Ni3Fe in Fm-3m, #225 by DFT (PBE) => average volume per atom 11.2 A^3/atom; vs expt.: Ni3Fe (Pm-3m): volume = 11.14 Å³/atom (diffraction)
Ag3NbS4 in P-43m, #215 by DFT (PBE) => elastic stiffness constant C44 8.35 GPa, Poisson's ratio (Voigt–Reuss–Hill average) 0.304, speed of sound (longitudinal, polycrystalline) 3.321 km/s, S-wave velocity of the polycrystalline material 1.762 km/s, Debye temperature ΘD from the average sound velocity 193.5 K
MnP-type platinum monogermanide in Pnma, #62 by DFT (PBE) => min. optical phonon freq. at Γ (imag. as negative) 42.57 cm-1
TaWMo2S8 in P-6m2, #187 by DFT-LDA (remark: doubtful) => density of states within about 0.4 eV of the Fermi energy 0.175 states/eV per atom
B2 WMo in Pm-3m by DFT (PBE) => compression modulus 284 GPa
copper cobalt tin selenide in C2, #5, biaxially strained by +2% in the (001) plane by SevenNet-0 (machine-learned potential) => average volume per atom 23.5 A^3/atom; vs expt.: unstrained Cu2CoSnSe4 (I-42m): volume = 22.72 Å³/atom (diffraction)
Ge2Ga2Te5 in P-3m1, #164, biaxially strained by +0.8% in the (0001) plane by rev-vdW-DF2 => average volume per atom 27.3 A^3/atom
RbAgO in I4/mmm, #139, at the lattice parameters of CsAgO by DFT (PBEsol) (remark: doubtful) => hole effective mass (harmonic mean over directions) 4.118 mₑ
Fe3Sn in Pm-3m, #221, at the lattice parameters of Fe3Ga by DFT (PBEsol) => density of states within about 0.2 eV of the Fermi energy 0.761 states/eV per atom, avg. Fermi velocity vF 2.253 10⁵ m/s, spin polarization near the Fermi level -69.65 %, Hill shear modulus 99.09 GPa, E_Hill 267.4 GPa, elastic stiffness constant C11 360.5 GPa
Hf3ZrCN3 in Pmm2, #25, biaxially strained by -3% in the (001) plane by DFT (PBEsol) => average volume per atom 11.2 A^3/atom
titanium dioxide in P42/nmc, #137 by PBEsol+U (remark: doubtful) => hole effective mass (harmonic mean over directions) 1.230 mₑ; vs expt.: TiO2 (anatase, I41/amd): hole mass = 0.8 m_e (298 K)
Ni2Te2O9 in Fdd2, #43 by PBE+U => maximum spin magnetic moment on a single atom 1.650 μB